DFT results

## rutile MnF$_2$ (space group P4$_2$/mnm)
MACE-MPA-0 (machine-learned potential) results
remark: not the ground state
cell volume per atom: 14 Å3/atom
experiment: volume = 13.11 Å³/atom (diffraction)